Simulation summary

Q: What does r2SCAN+rVV10 give for Sc5Sb2 (C2/c)?
A: The maximum local magnetic moment is 0.35 μ_B, the J_s is 0.18 T, the unsigned degree of spin polarisation at E_F is 32 % and the energetic preference for ferromagnetism over the lowest-lying alternative ordering is 8 meV per magnetic atom.

Q: What does r2SCAN+rVV10 give for the (20-1) facet of BiSc3S6 (P21/m)?
A: The ionization potential is 5.43 eV.

Task: estimate the PBEsol result for the (201) facet of Ti5Te (C2/m).
Answer: workfunction 3.47 eV

Task: estimate the r2SCAN result for the (100) facet of AuSi (Pnma).
Answer: workfunction 4.89 eV

Q: What does r2SCAN give for the (116) facet of ZrIn3 (I4/mmm)?
A: The surface formation energy is 0.89 J m⁻².

Task: estimate the r2SCAN result for AgZnGaTe3 (Cm).
Answer: cell volume per atom 30.0 Å^3/atom

Q: What does r2SCAN give for the (-111) surface of K4UO5 (P-1)?
A: The ionization potential is 3.60 eV.

Task: estimate the HSE06 result for Pb8Ti7VO24 (Pm-3m).
Answer: computed bandgap energy 2.30 eV

Task: estimate the r2SCAN result for Fe6SnSi (P4/mmm).
Answer: maximum local magnetic moment 2.77 μ_B, J_s 1.74 T, unsigned degree of spin polarisation at E_F 44 % and energetic preference for ferromagnetism over the lowest-lying alternative ordering 43 meV per magnetic atom

Task: estimate the r2SCAN result for Sr2ZnTeO6 (C2/m).
Answer: ΔH_f -2.23 eV per atom

Q: What does r2SCAN, against HSE06's band edges give for the Zn_i defect in Al2Si2O7 (C2/c)?
A: The E_C − E_D is 2.54 eV, the acceptor energy level E_A measured from the top of the valence band is 5.81 eV and the energy separation between the deepest defect level and the nearest band edge is 2.54 eV.

Q: What does HSEsol give for CaFe2O4-type SrY2O4?
A: The computed bandgap energy is 5.24 eV.
As measured, it has a band gap of 6.1 eV (vacuum-ultraviolet reflectance).

Task: estimate the r2SCAN result for the (001) facet of NaCu2O2 (Pnma).
Answer: r²SCAN adsorption energy of H 0.42 eV

Task: estimate the r2SCAN+rVV10, quasi-harmonic to first order result for Sc2BiTe (Pbcm).
Answer: r²SCAN orientation-averaged coefficient of linear thermal expansion at 300 K 11.5 10⁻⁶/K, mean linear CTE (300–1000 K, r2SCAN) 12.0 10⁻⁶/K, average Grüneisen parameter at 300 K (r2SCAN) 1.47 and constant-volume thermal pressure coefficient at 300 K from the r2SCAN functional 2.24 MPa/K

Q: What does the study of a defect (r2SCAN+rVV10, along one configuration coordinate) give for the As_Se defect in Cd5Se4S (P3m1)?
A: The HR factor of the defect is 13.1 and the RT width of the acceptor PL band is 0.29 eV.

Q: What does r2SCAN+rVV10 give for Mg2TeO5 (C2/c)?
A: The ΔH_f is -2.18 eV per atom.

Q: What does r2SCAN give for the (023) facet of Ti3S (Cmcm)?
A: The surface formation energy is 2.02 J m⁻².

Q: What does r2SCAN+rVV10 give for the (11-20) surface of Cd3Te2S (P3m1)?
A: The ionization potential is 5.65 eV.

Q: What does RPBE give for the (110) facet of koutekite (Cu5As2) (remark: on (110), next to Cu)?
A: The RPBE activation energy for H2O dissociation from the gas phase is 1.07 eV, the RPBE energy barrier for H2O dissociation from the molecularly adsorbed state is 1.32 eV, the RPBE transition-state energy for H2O dissociation is 1.071 eV and the dissociative chemisorption energy of H2O with fragments on neighbouring sites at the RPBE level is 0.59 eV.

Task: estimate the r2SCAN result for the (001) surface of Zr4CuAl (P4/mmm).
Answer: surface formation energy 2.06 J m⁻²

Q: What does r2SCAN give for Ti3Ru2 (P4/mmm)?
A: The computed bandgap energy is 0.00 eV.

Q: What does PBEsol give for Sc5S6 (C2/m)?
A: The modulus of rigidity (G) is 60 GPa and the E is 147 GPa.

Task: estimate the HSE06 result for orthorhombic AgTaO3 (Cmcm).
Answer: net magnetization 0.00 μB/atom

Q: What does HSE06 give for Sb2O2(SeO4) (C2/c)?
A: The net magnetization is 0.00 μB/atom.

Q: What does r2SCAN give for LiGeTaO5 (C2/c)?
A: The cell volume per atom is 12.6 Å^3/atom.
Measurements on it find a volume of 12.53 Å³/atom (293 K, diffraction).

Q: What does r2SCAN give for the (210) facet of BaPdSi (P213)?
A: The surface formation energy is 0.96 J m⁻².

Q: What does r2SCAN give for L10 TiGa (P4/mmm)?
A: The ΔH_f is -0.53 eV per atom.

Task: estimate the r2SCAN result for Lu2CdS4 (Fd-3m).
Answer: cell volume per atom 24.2 Å^3/atom
Experiment gives it a volume of 23.41 Å³/atom (diffraction).

Task: estimate the r2SCAN+rVV10 result for 3R-NbS2.
Answer: exfoliation energy (E_exf) 22.7 meV Å⁻² and E_exf (no vdW term) 4.71 meV Å⁻²

Q: What does r2SCAN+U give for TaVO4 (I41md)?
A: The modulus of rigidity (G) is 105 GPa and the E is 274 GPa.

Task: estimate the HSE06+D3 result for CdGa4As4S (R3m).
Answer: net magnetization 0.00 μB/atom

Task: estimate the HSE06 result for calcium ferrite-type CaAl2O4 (Pnma).
Answer: computed direct gap E_g^dir 6.76 eV